Formula & Symmetry & System & Functional & Volume per atom [A^3/atom] & lab value \\
\hline
Al2 As3 B1 & P3m1, #156 & - & DFT (PBEsol) & 19.8 & - \\
dicobalt nitride (Co$_2$N) & Pnnm, #58 & biaxial ε$_∥$ = +1.6%, (001) plane & DFT-LDA & 8.7 & unstrained Co2N (Pnnm): volume = 9.52 Å³/atom (diffraction) \\
Cd1 Mg2 S1 Te2 & C222, #21 & - & DFT (PBEsol) & 26.4 & - \\
Cu4Mg2SiGeS8 & Pm & - & r2SCAN meta-GGA & 19.0 & - \\
InGaP2 & P3m1 & - & GFN1-xTB (tight binding) & 24.1 & - \\
N1 O1 Ta1 & I4$_1$md, #109 & biaxial ε$_∥$ = -3%, (001) plane & MS0 & 12.9 & unstrained N1 O1 Ta1 (P21/c): volume = 10.76 Å³/atom (diffraction) \\
Br6 Cs2 K1 Mo1 & Fm$\bar{3}$m, #225 & - & HSEsol & 35.8 & - \\
Cu2SnS3 & Cmc21 & - & PBEsol+D3 & 19.2 & Cu2SnS3 (Cc): volume = 20.11 Å³/atom (diffraction) \\
Y2Sc2AlN5 & R3m & - & DFT (PBEsol) & 11.8 & - \\
Cd1 Li1 O4 P1 & I$\bar{4}$, #82 & - & DFT (PBEsol) & 13.2 & Cd1 Li1 O4 P1 (Pna21): volume = 11.54 Å³/atom (diffraction) \\
Ca1 O8 V2 Zr1 & I$\bar{4}$m2, #119 & - & r2SCAN+D3(BJ) & 12.5 & - \\
CuAu-ordered copper indium sulfide & - & biaxial ε$_∥$ = +1%, (100) plane & r2SCAN meta-GGA & 21.5 & unstrained CuInS2 (I-42d): volume = 21.20 Å³/atom (diffraction) \\